Computed values

formula & space group & case & method & result & experiment \\
\hline
tellurium (Te) & Pm-3m & - & DFT-PBE & lattice parameter a 3.201 Å; D_calc 6.460 g/cc; nearest-neighbor distance averaged over all atoms 3.201 Å; minimum distance between any two atoms 3.201 Å & Te (metallic, P3121): density = 6.25 g/cm³ (293 K) \\
SnSi2O6 & C2 & In_{Sn}, substitution level 1/4 & DFT-PBEsol & lattice parameter a 9.282 Å; b 4.874 Å; c 5.705 Å; mean distance between the dopant and its 4 nearest neighbours 2.025 Å; change in cell volume per atom 1.266 % & - \\
hafnium nitride (HfN) & P63/mmc & - & DFT-PBEsol & lattice parameter a 3.124 Å; c 5.387 Å; D_calc 14.04 g/cc; nearest-neighbor distance averaged over all atoms 2.251 Å; minimum distance between any two atoms 2.251 Å & HfN (Fm-3m): density = 13840 kg/m³ \\
K3B2Ta3O12 & P-62m & Zn substituting for B, 1 in 4 & DFT-PBEsol & lattice parameter a 8.898 Å; c 3.926 Å; mean distance between the dopant and its 3 nearest neighbours 1.815 Å; change in cell volume per atom 2.650 % & - \\
SnSb2Te4 & R-3m & - & rev-vdW-DF2 & lattice parameter a 4.368 Å; c 41.42 Å; D_calc 6.350 g/cc; nearest-neighbor distance averaged over all atoms 3.086 Å; average spacing between neighboring layers 13.81 Å & a = 4.298, c = 41.43 Å (powder, synchrotron X-ray diffraction), density = 6.493 g/cm³ (trigonal, calculated from lattice parameters) \\
niobium diselenide (NbSe2) & - & ultrathin sheet & DFT-PBEsol & lattice parameter a 3.421 Å; nearest-neighbor distance averaged over all atoms 2.588 Å; thickness d from the bottommost to the topmost atom 3.345 Å; average distance from Nb to its 6 nearest neighbors 2.588 Å & - \\
ordered Hf0.25Ti0.75Si & Pm & - & DFT-PBE & lattice parameter a 5.080 Å; b 3.678 Å; c 6.645 Å & - \\
Sr2CuO4 & I4/mmm & - & DFT (r2SCAN) & lattice parameter a 3.854 Å; c 12.30 Å; D_calc 5.505 g/cc; nearest-neighbor distance averaged over all atoms 2.087 Å; minimum distance between any two atoms 1.922 Å & a = 3.795, c = 12.507 Å (oxygen content 4-δ) \\
ordered Zr0.5Ti0.5PtSi & Pmn21 & - & DFT (r2SCAN) & lattice parameter a 3.856 Å; b 6.505 Å; c 7.461 Å & - \\
ordered Ta0.5Nb0.5WSe4 & Pmm2 & - & PBE+D3(BJ) & lattice parameter a 3.350 Å; b 12.68 Å; c 5.809 Å & - \\
ordered PdPtGe0.5Si1.5 & Pm & - & DFT-PBE & lattice parameter a 5.689 Å; b 3.589 Å; c 6.118 Å & - \\
WMo2Si6 & C222 & Ta_{Mo}, x_Ta = 25% & DFT-PBE & lattice parameter a 4.653 Å; b 8.066 Å; c 6.593 Å; mean distance between the dopant and its 10 nearest neighbours 2.657 Å; change in cell volume per atom 1.331 % & - \\
Mg6SiGe2 & Immm & Sb_{Ge}, x_Sb = 12.5% & DFT-PBEsol & lattice parameter a 4.523 Å; b 6.379 Å; c 13.49 Å; mean distance between the dopant and its 8 nearest neighbours 2.910 Å; change in cell volume per atom 1.457 % & - \\
CsH2PO4 & P21/m & - & DFT (r2SCAN) & lattice parameter a 4.918 Å; b 6.295 Å; c 7.883 Å; D_calc 3.288 g/cc; nearest-neighbor distance averaged over all atoms 1.467 Å; angle between the a and c axes of the conventional cell 107.9 ° & a = 7.899, b = 6.325, c = 4.89 Å (200 K, experimental value quoted from Frazer et al., on the paper's own axes), density = 3.2 g/cm³ (monoclinic) \\
manganese selenide (MnSe) & R-3m & Te_{Se}, substitution level 1/14 & DFT-PBEsol & lattice parameter a 3.770 Å; c 9.179 Å; mean distance between the dopant and its 6 nearest neighbours 2.805 Å; change in cell volume per atom 1.304 % & - \\
ordered Ga0.5Al0.5 & Aem2 & In_{Ga}, substitution level 1/16 & DFT-PBE & lattice parameter a 4.585 Å; b 4.531 Å; c 7.836 Å; mean distance between the dopant and its 7 nearest neighbours 2.864 Å; change in cell volume per atom 1.414 % & - \\
YSc2AlN4 & Cm & - & DFT (r2SCAN) & lattice parameter a 10.52 Å; b 3.164 Å; c 5.651 Å; D_calc 4.675 g/cc; nearest-neighbor distance averaged over all atoms 2.141 Å; average distance from Al to its 5 nearest neighbors 2.112 Å & - \\
ordered InAl0.5Ga0.5O3 & R3 & - & DFT-PBEsol & lattice parameter a 5.209 Å; c 13.59 Å & - \\
HfSnS2Se2 & P3m1 & - & PBE+D3(BJ) & lattice parameter a 3.702 Å; c 12.00 Å & - \\
ScNbO4 & Cmmm & - & DFT-PBEsol & lattice parameter a 6.647 Å; b 6.834 Å; c 3.110 Å; D_calc 4.745 g/cc; nearest-neighbor distance averaged over all atoms 1.992 Å; average distance from Nb to its 6 nearest neighbors 1.992 Å & - \\
TiTaAl6 & Cmmm & Cd substituting for Al (site 3 of 3), under +1.5% of biaxial strain in the (001) plane ({110} on the underlying tetragonal axes), 1 in 24 & DFT (LDA) & lattice parameter a 5.435 Å; b 8.615 Å; c 5.380 Å; mean distance between the dopant and its 12 nearest neighbours 2.853 Å; change in cell volume per atom 0.678 % & - \\
Pb2SnSe3 & P-3m1 & - & DFT-PBE & lattice parameter a 4.360 Å; c 10.69 Å & - \\
Ni4AlAs3 & P-6m2 & - & DFT-PBEsol & lattice parameter a 3.610 Å; c 9.759 Å & - \\
TaSiC2 & P63mc & - & DFT-PBE & lattice parameter a 3.227 Å; c 11.06 Å & - \\